Calculated properties

Task: estimate the r²SCAN+rVV10 result for In32GeP31 (P-43m).
Answer: bulk modulus K 70 GPa

Task: estimate the r²SCAN+rVV10 result for Sb5Se (Imm2).
Answer: volume per atom 29.0 Å3/atom

Q: What does hybrid DFT (HSE06) give for TiMoN2 (P63/mmc)?
A: The calculated bandgap is 0.00 eV.

Task: estimate the r²SCAN+rVV10 result for the Cd2MgTe3 (010) surface (Cc) (another cut).
Answer: surface energy γ 0.42 J/m2

Q: What does hybrid DFT (HSE06) give for Al4Gd3O12Sm (Pm) (remark: 4f levels left out)?
A: The calculated bandgap is 6.61 eV.

Q: What does r²SCAN (on a learned potential's structures, which DFT didn't relax again where its forces were small, with any size correction from that potential's own relaxations) give for ErO19Ta7 (P-6c2)?
A: The diffusion barrier of interstitial hydrogen along the most favourable path is 0.459 eV.

Task: estimate the DFT (r2SCAN) result for the (001) surface of PdBi (Cmc21).
Answer: surface energy γ 0.48 J/m2

Q: What does DFT (r2SCAN) give for Mn3WSe6 (R3)?
A: The bulk modulus K is 50 GPa.

Q: What does DFT (r2SCAN) give for O10TlV4 (C2/m)?
A: The volume per atom is 13.5 Å3/atom.
Experimentally, it has a volume of 13.49 Å³/atom (diffraction).

Q: What does r²SCAN+rVV10 give for CaCuP (P63/mmc)?
A: The bulk modulus K is 83 GPa.

Q: What does DFT (r2SCAN) give for LaCo2B2 (I4/mmm)?
A: The crystallographic density D_x is 7.01 g/cm^3, the decomposition energy (negative if stable) is -56 meV per atom, the cohesive energy (E_coh) is 5.59 eV/atom and the total density of states (TDOS) at E_F is 0.40 per eV per atom.

Task: estimate the r²SCAN+rVV10 result for GeNaSbTe3 (P3m1).
Answer: bulk modulus K 37 GPa

Q: What does hybrid DFT (HSE06) give for As12Sn3Sr14 (R3)?
A: The calculated E_g^dir is 1.51 eV.

Q: What does DFT (r2SCAN) give for La5Ta2O12 (C2/m)?
A: The volume per atom is 15.6 Å3/atom.

Q: What does r²SCAN+rVV10 give for Sc2GaS (P63/mmc)?
A: The bulk modulus K is 90 GPa.

Task: estimate the HSE06+D3 result for perovskite lanthanum tungsten nitride.
Answer: volume per atom 12.4 Å3/atom

Q: What does DFT (r2SCAN) give for Ca2NiO6Te (P21/c)?
A: The enthalpy of formation is -2.15 eV/atom.

Task: estimate the DFT (r2SCAN) result for O12Ti6V (R-3).
Answer: volume per atom 10.0 Å3/atom

Q: What does DFT (r2SCAN) give for the AlGa2Sb3 (116) surface (I-4m2)?
A: The surface energy γ is 0.59 J/m2.

Task: estimate the DFT (r2SCAN) result for interstitial Li in B2Ni6Si (Immm).
Answer: interstitial lithium binding energy -2.04 eV, voltage for inserting one lithium atom -2.04 V, excess volume of the cell with one added Li atom over the pristine cell 10.0 Å^3 and change in total magnetization of the cell upon insertion of one Li atom 0.00 Bohr magnetons

Task: estimate the DFT (r2SCAN) result for Ca4OsN4 (P-1).
Answer: shear modulus μ 52 GPa and Young's modulus 132 GPa

Task: estimate the DFT (r2SCAN) result for BFe6Ge2 (P-62m).
Answer: crystallographic density D_x 7.97 g/cm^3, decomposition energy (negative if stable) 22 meV per atom, cohesive energy (E_coh) 4.76 eV/atom and total density of states (TDOS) at E_F 0.50 per eV per atom

Q: What does DFT (r2SCAN) give for magnesium hydroxide fluoride (Mg(OH)F) (Pnma)?
A: The enthalpy of formation is -2.64 eV/atom.

Task: estimate the RPBE result for the BaPtSn3 (001) surface (I4mm).
Answer: RPBE adsorption energy of H -0.10 eV

Task: estimate the r²SCAN+rVV10 result for strontium monosilicide (SrSi) (Immm).
Answer: elongation of the equilibrium morphology 1.17, Wulff shape flatness 1.211, relative area of the most exposed facet family in the Wulff construction 46 %, mean surface energy of the equilibrium morphology 0.71 J/m2, E_form (5 nm NP) -0.358 eV/atom and Wadell sphericity of the Wulff polyhedron 0.91

Task: estimate the r²SCAN0 result for Cs24O24Pr7Sr (Cm).
Answer: volume per atom 28.3 Å3/atom

Q: What does a search for hops corrected in HSE06 (with a learned potential, which alone relaxed some or all structures) give for Li3Cr2VO6 (C2/m) (ion: H, by: interstitial, directions: 1)?
A: The lowest barrier to long-range interstitial H migration with the HSE06 hybrid functional is 0.506 eV.

Q: What does DFT (r2SCAN) give for Fe2Mn13 (C2/m)?
A: The crystallographic density D_x is 6.69 g/cm^3, the decomposition energy (negative if stable) is 46 meV per atom, the cohesive energy (E_coh) is 3.37 eV/atom and the total density of states (TDOS) at E_F is 0.69 per eV per atom.

Task: estimate the DFT (r2SCAN) result for MnRuSn4 (I422).
Answer: calculated bandgap 0.00 eV

Q: What does DD-RSH-CAM with spin-orbit coupling give for Cd2HgS2Se (Cmc21)?
A: The calculated bandgap is 1.75 eV.

Q: What does DFT (r2SCAN) give for interstitial Si in La2O4Zn (Pnma) (remark: with the framework broken)?
A: The interstitial silicon binding energy is 0.54 eV.

Q: What does DFT (r2SCAN) give for the Ge2MgNi2 (001) surface (Cmcm) (slab: large)?
A: The C adsorption energy (r2SCAN) is 2.64 eV.